DFT results

(001)-oriented Ni3Sn4 surface (C2/m, monoclinic), 14.9 Å film / PBE / density of states within about 0.2 eV of the Fermi level: 0.539 states/eV per atom
Sc2AlInN4 (P2/m, monoclinic) / LDA / hole mass (harmonic mean over directions): 0.440 m_e
InB2PAs2 (P3m1, trigonal), carbon substitutional on boron (CB) (next to 4 As), 1 in 8 / PBEsol / density of states within about 0.4 eV of the Fermi level: 0.180 states/eV per atom
AgAl3 (R-3m), (010) surface, 5.8 Å film / vdW-DF-C09 / work function: 4.03 eV
(010)-oriented Ta2O5 surface (Pmmn, orthorhombic), 19.5 Å film / PBEsol / mean distance to the nearest neighbour: 1.931 Å / distance between the film's outermost nuclei: 17.52 Å / shortest distance between two atoms: 1.881 Å
CuAl2-type CrSb2 / PBE / volume: 20.4 Å³ per atom [experiment: CrSb2 (Pnnm): volume 22.59 Å³/atom (diffraction)]
ScTaFeCo (P4mm), neutral Sc vacancy, 32-atom cell, from the pure elements / PBE / formation energy: 2.65 eV
Mg2CdZn3O6 (Cm, monoclinic) / PBE+D3(BJ) / calculated widest gap near the Fermi level: 0.840 eV / calculated gap between filled and empty levels: 0.840 eV
Cu5Zn (P-3m1), (10-10) surface, 8.8 Å film / PBEsol / mean distance to the nearest neighbour: 2.475 Å / distance between the film's outermost nuclei: 7.725 Å / shortest distance between two atoms: 2.437 Å
WO3 (P4/mmm), neutral O vacancy (site 2 of 2), under -1% of biaxial strain in the (001) plane, 32-atom cell, W-rich / PBE (remark: doubtful: it includes the strain energy of another functional's geometry) / formation energy: -0.30 eV
CdHg2ZnS4 (Cm), (010) surface, 4.1 Å film / PBE+D4 (remark: doubtful: it includes the strain energy of another functional's geometry) / surface energy: 0.37 J/m²
VNbO4 (Imm2, orthorhombic), fluorine substitutional on oxygen (F_O) (next to 1 Nb and 2 V), 6.25% F / PBEsol / lattice constant a: 3.940 Å / lattice constant b: 6.067 Å / lattice constant c: 8.952 Å / mean distance from the doped site to its 3 nearest neighbours: 2.131 Å / change in volume per atom: 1.603 %
alpha-Co2Si / LDA / density of states within about 0.4 eV of the Fermi level: 0.997 states/eV per atom / spin polarisation near the Fermi level: -15.35 % / largest spin moment on one atom: 0.488 μB
SrCa2Cu3O6 (P2/m, monoclinic), chlorine substitutional on oxygen (ClO) (site 1 of 2), 1 in 12 / PBE / substitution energy: 1.69 eV
CuSnO2 (P4mm), sheet, 2 layers / PBE+D3(BJ) / mean distance to the nearest neighbour: 2.027 Å / height between the outermost atoms: 5.876 Å / mean spacing of the layers: 4.329 Å
γ-InSe (R3m, rhombohedral), 2D sheet, 3 layers / r2SCAN+D3(BJ) / mean distance to the nearest neighbour: 2.645 Å / height between the outermost atoms: 22.24 Å / mean spacing of the layers: 8.459 Å
Bi2Nb2TeSe7 (Pm, monoclinic) / PBE+D3(BJ) / formation energy: -0.44 eV per atom
(010)-oriented SnS surface (Pnma, orthorhombic), 8.0 Å film / PBEsol / electron affinity: 4.08 eV [experiment: SnS (Pnma): electron affinity 3.65 eV (single crystal, 300 K, XPS and IPES)]
Hf3TaTi4Si8 (Pm, monoclinic), neutral titanium vacancy defect (VTi) (site 3 of 4), 32-atom cell, from the pure elements / PET-OMat-S (machine-learned potential) / formation energy: 3.19 eV
MgSiO3 (R32) / PBE / lattice constant a: 4.900 Å / lattice constant c: 12.90 Å
HfTaNb4N6 (Pm, monoclinic), phosphorus substitutional on nitrogen (PN) (next to 1 Hf, 3 Nb and 2 Ta), 1 in 12 / MACE-MPA-0 (machine-learned potential) / substitution energy: 2.75 eV
WMo3N4 (P-6m2, hexagonal), neutral molybdenum vacancy defect (VMo) (site 2 of 2), 32-atom cell / r2SCAN / density of states within about 0.4 eV of the Fermi level: 0.370 states/eV per atom
(110)-oriented β-Mg2Si surface, 11.2 Å film / PBEsol / calculated smallest direct gap: 0.429 eV [experiment: bulk Mg2Si (Fm-3m): smallest direct gap 2.17 eV]
zinc blende ZnS (F-43m), neutral S vacancy, 32-atom cell, S-rich / PET-OMat-S (machine-learned potential) / formation energy: 3.69 eV
(0001)-oriented omega-phase Hf surface, 13.1 Å film / revPBE / density of states within about 0.2 eV of the Fermi level: 0.680 states/eV per atom
LaScTa2O8 (P1, triclinic), nitrogen substitutional on oxygen (NO) (site 3 of 8), 1 in 16 / PBE (remark: doubtful: it includes the strain energy of another functional's geometry) / substitution energy: 5.06 eV
Pb3S2Se (Immm, orthorhombic) / r2SCAN+rVV10 / formation energy: -0.71 eV per atom
(100)-oriented SiGeO4 surface (P-42_1m, tetragonal), 4.4 Å film / PBE / mean distance to the nearest neighbour: 1.681 Å / distance between the film's outermost nuclei: 3.815 Å / shortest distance between two atoms: 1.632 Å
Ba2ZrTiO6 (P4/mmm, tetragonal) / PBEsol / volume: 13.7 Å³ per atom
(110)-oriented Mn2CoNi surface (P4/mmm, tetragonal), 8.1 Å film / PBEsol / density of states within about 0.2 eV of the Fermi level: 1.122 states/eV per atom / spin polarisation near the Fermi level: 38.88 % / largest spin moment on one atom: 3.452 μB
Mg2ZnO3 (P-3m1), neutral Mg-on-Zn antisite, 48-atom cell, from the pure elements / SevenNet-0 (machine-learned potential) / formation energy: -2.81 eV
TaSe2 (P6_3/mmc, hexagonal), 2D sheet, 2 layers / LDA / density of states at the Fermi level: 0.900 states/eV per atom